Simulation summary

At the PBEsol level, hcp Re (under 4 GPa pressure) shows a bulk modulus of 419 GPa. In experiments on Re (hcp, P63/mmc) at ambient pressure, the bulk modulus is 372 GPa (earlier compression experiment).
At the PBEsol level, L12 Pt3Sn in Pm-3m (at 3 GPa) shows a bulk modulus of 247 GPa.
At the PBEsol level, CdBeSSe in R3m, no. 160 shows a bulk modulus of 66 GPa.
According to r2SCAN, ZrNbMo2 in Fm-3m, no. 225 has a bulk modulus of 186 GPa.
At the PBE+D3(BJ) level, AlBNP in R3m, no. 160 (sheared by +1.5% between the [1-100] and [0001] axes) shows a bulk modulus of 172 GPa.
According to PBE, NbSiC2 in P-4m2 has a bulk modulus of 189 GPa.
According to PBEsol, delafossite AgInO2 ((0001) biaxial strain, ε = +3%) has a bulk modulus of 107 GPa.
At the PBEsol level, SiGe in P-6m2, no. 187 ((10-10) biaxial strain, ε = -3.6%) shows a bulk modulus of 101 GPa.
According to PBEsol, layered LiCoO2 in R-3m, no. 166 has a bulk modulus of 161 GPa. Experimentally, it has a bulk modulus of 141 GPa (layered rhombohedral (O3), powder, 300 K, high-pressure synchrotron XRD).
According to MACE-MPA-0 (machine-learned potential), MgRu2 in Fd-3m has a bulk modulus of 166 GPa.
According to PBEsol, Rb3NbO8 in I-42m, no. 121 has a bulk modulus of 32 GPa.
At the PBEsol level, Ga2AlP2As in Cm, no. 8 shows a bulk modulus of 80 GPa.
According to PBEsol, zinc-blende InP (+1% uniaxial strain parallel to [111]) has a bulk modulus of 65 GPa. As measured, unstrained InP (zincblende, F-43m) has a bulk modulus of 72.3 GPa (300 K, derived from measured elastic stiffnesses).
At the rev-vdW-DF2 level, KSnP in P63mc, no. 186 shows a bulk modulus of 28 GPa.
At the PET-OMat-S (machine-learned potential) level, CdP2O6 in P-31m shows a bulk modulus of 157 GPa.
According to PBEsol, A15 W3Si has a bulk modulus of 299 GPa.
At the PET-OMat-S+D3(BJ) (machine-learned potential) level, Al4AsP3 in P-43m, no. 215 shows a bulk modulus of 84 GPa.
According to PET-OMAD-S (machine-learned potential), YCuAs2 in P4/nmm has a bulk modulus of 94 GPa.
At the PBEsol level, zinc-blende GaAs in F-43m, no. 216 (under 2 GPa pressure) shows a bulk modulus of 79 GPa. Measurements on GaAs (F-43m) at ambient pressure find a bulk modulus of 75.2 GPa (300 K).
According to PBEsol, Zr3TiN4 in Pm-3m, no. 221 has a bulk modulus of 272 GPa.
At the PBEsol level, Mo in Im-3m shows a bulk modulus of 282 GPa. In experiments on it, the bulk modulus is 259.77 GPa (cubic, 298 K).
At the PET-OMAD-S (machine-learned potential) level, alpha-cristobalite GeO2 shows a bulk modulus of 19 GPa. In the lab, GeO2 (rutile type, P42/mnm) shows a bulk modulus of 250 GPa.
At the PBEsol level, K2MgI4 in I4/mmm, no. 139 shows a bulk modulus of 15 GPa.
At the PBEsol level, hexagonal close-packed Tc shows a bulk modulus of 330 GPa. Experiment gives it a bulk modulus of 281 GPa.